Simulation summary

Q: What does r2SCAN meta-GGA give for Ba<sub>2</sub>NbMoO<sub>6</sub> (space group Fm-3m, No. 225) (remark: not the ground state)?
A: The net magnetic moment is 0.29 μB per atom.

Q: What does r2SCAN meta-GGA give for CaLaPt<sub>2</sub>Si<sub>4</sub> (space group Amm2, No. 38)?
A: The elastic Debye temperature is 334.1 K.

Task: estimate the DFT-LDA result for Ti<sub>3</sub>Ga<sub>2</sub> (space group P4/mbm, No. 127).
Answer: lowest optical phonon at the zone centre (negative if imaginary) 118.3 cm⁻¹

Task: estimate the SOGGA result for In<sub>3</sub>PAsSb (space group Pm, No. 6) (-2.4% uniaxial strain along [100]).
Answer: reflectance at 589 nm 40.67 %, refractive index at 589 nm 3.897, refractive index at 193 nm 0.867 and extinction coefficient at 193 nm 2.219

Q: What does HSE06 hybrid DFT give for RuPd5 (space group C2/m) (+1.6% uniaxial strain along [100])?
A: The calculated band gap is 0.00 eV.

Q: What does r2SCAN meta-GGA give for Mg<sub>2</sub>InSbN<sub>4</sub> (space group Pmn2<sub>1</sub>, No. 31)?
A: The mean electron effective mass is 0.17 electron masses.

Q: What does r2SCAN meta-GGA give for CdHgSe2 (space group P3m1)?
A: The density is 6.667 g/cm³, the mean distance to the nearest neighbour is 2.667 Å, the lattice constant a is 4.362 Å, the lattice constant c is 28.47 Å and the mean distance from the Hg site to its 4 nearest neighbours is 2.679 Å.

Q: What does MACE-MPA-0 (machine-learned potential) give for NiCu<sub>6</sub>Al (space group P4/mmm, No. 123) (remark: without LO-TO splitting)?
A: The highest zone-center phonon frequency is 282 cm⁻¹.

Q: What does r²SCAN+D3(BJ) give for In<sub>4</sub>Ga<sub>2</sub>Se<sub>5</sub>S (space group P3m1, No. 156) (-1.2% uniaxial strain along [1-100])?
A: The mean electron effective mass is 0.14 electron masses.

Task: estimate the sX-LDA result for Mg<sub>2</sub>Ga<sub>2</sub>S<sub>5</sub> (space group P-3m1, No. 164) (-2% biaxial strain in the (0001) plane).
Answer: volume 18.8 Å³ per atom

Q: What does PBEsol+DMFT give for Al<sub>3</sub>VC<sub>2</sub>P<sub>2</sub> (space group P-3m1, No. 164)?
A: The calculated band gap is 0.00 eV.

Task: estimate the HSE06 hybrid DFT result for Ti<sub>2</sub>IrSi<sub>2</sub> (space group P4/mbm, No. 127).
Answer: lowest optical phonon at the zone centre (negative if imaginary) 91.71 cm⁻¹

Q: What does rev-vdW-DF2 give for Hf<sub>2</sub>VSe<sub>4</sub>Te<sub>2</sub> (space group C2/m, No. 12) (at 1.5 GPa)?
A: The volume is 24.0 Å³ per atom.

Q: What does HSE06 hybrid DFT give for MgV<sub>2</sub>P<sub>2</sub>O<sub>10</sub> (space group C2/m, No. 12)?
A: The shortest distance from V to its first shell of neighbours is 1.595 Å and the longest distance from V to its first shell of neighbours is 1.595 Å.

Task: estimate the r2SCAN meta-GGA result for VAu<sub>3</sub> (space group Pm-3m, No. 221) (on the lattice of VRh3).
Answer: elastic constant C12 442.4 GPa, elastic constant C44 125.8 GPa, largest spin moment on one atom 2.701 μB and Poisson's ratio (Hill average) 0.430

Task: estimate the DFT-LDA result for CdMn2O4 (space group Imma).
Answer: largest spin moment on one atom 4.082 μB

Task: estimate the r2SCAN meta-GGA result for In<sub>3</sub>Ga<sub>4</sub>Sb<sub>6</sub>As (space group Cm, No. 8).
Answer: mean distance from the Sb site to its 4 nearest neighbours 2.739 Å

Task: estimate the HSE06 hybrid DFT result for La2PdAuAg4 (space group P1) (P1 order with 33% unlike pairs).
Answer: calculated band gap 0.00 eV

Q: What does LAK give for MnNi<sub>6</sub>Ga (space group P4/mmm, No. 123) (-2.4% uniaxial strain along [001], other dimensions held)?
A: The density of states within about 0.2 eV of the Fermi level is 0.413 states/eV per atom, the spin polarisation near the Fermi level is -25.72 % and the largest spin moment on one atom is 3.676 μB.

Q: What does SCAN give for Sc<sub>2</sub>Pt<sub>6</sub>B (space group Fm-3m, No. 225) (remark: doubtful: it includes the strain energy of another functional's geometry)?
A: The formation energy is -1.09 eV per atom.

Q: What does DFT (PBEsol) give for CdHgZn2S4 (space group Ama2)?
A: The formation energy is -0.58 eV per atom.

Q: What does DFT (PBEsol) give for Ta<sub>5</sub>TiSi<sub>8</sub> (space group Amm2, No. 38)?
A: The formation energy is -0.45 eV per atom.

Q: What does r²SCAN+rVV10 give for 2H-WSSe?
A: The formation energy is -0.50 eV per atom.

Task: estimate the r2SCAN meta-GGA result for TaIr<sub>2</sub>Co (space group Amm2, No. 38).
Answer: formation energy -0.50 eV per atom

Q: What does r2SCAN meta-GGA give for ZnNiN (space group P4/mmm, No. 123) (remark: doubtful: the average over energy may be far from the value at the Fermi level itself, and can even change the other way)?
A: The density of states within about 0.2 eV of the Fermi level is 0.727 states/eV per atom.

Q: What does rMS-RPBEl give for Ba<sub>3</sub>GeO (space group Pm-3m, No. 221) (on the lattice of Ba3SnO)?
A: The calculated band gap is 0.00 eV.
In experiments on unstrained Ba3GeO (orthorhombic inverse perovskite, Pnma), the band gap is 0.58 eV (ceramic, 300 K, diffuse reflectance).

Task: estimate the DFT (PBEsol) result for MgHg<sub>3</sub>Se<sub>2</sub>Te<sub>2</sub> (space group Cmm2, No. 35).
Answer: reflectance at 589 nm 34.38 %, refractive index at 589 nm 3.218, refractive index at 193 nm 1.663 and extinction coefficient at 193 nm 2.163

Task: estimate the r2SCAN meta-GGA result for La<sub>2</sub>InO<sub>2</sub> (space group I4/mmm, No. 139) (+0.8% biaxial strain in the (001) plane).
Answer: volume 24.5 Å³ per atom

Q: What does PET-OMAD-S (machine-learned potential) give for InGa3BAs5 (space group R3m) (at 6 GPa)?
A: The volume is 20.3 Å³ per atom.

Q: What does MACE-MPA-0 (machine-learned potential) give for Mo<sub>6</sub>RhPd (space group Pm-3, No. 200)?
A: The formation energy is 0.00 eV per atom.

Q: What does MACE-MPA-0 (machine-learned potential) give for IrCo4Pt2 (space group R3m)?
A: The shear modulus (Hill average) is 113.7 GPa, the Young's modulus (Hill average) is 294.9 GPa, the elastic constant C11 is 450.0 GPa, the elastic constant C12 is 178.9 GPa, the elastic constant C13 is 137.7 GPa and the elastic constant C33 is 390.3 GPa.

Q: What does r²SCAN+D3(BJ)-ATM give for La<sub>3</sub>Cu<sub>2</sub>Zn<sub>4</sub> (space group C2/m, No. 12) (+3.6% shear strain between [100] and [010])?
A: The density of states within about 0.2 eV of the Fermi level is 0.761 states/eV per atom, the energy relative to the unstrained cell is 1.787 meV/atom and the shear stress is 0.736 GPa.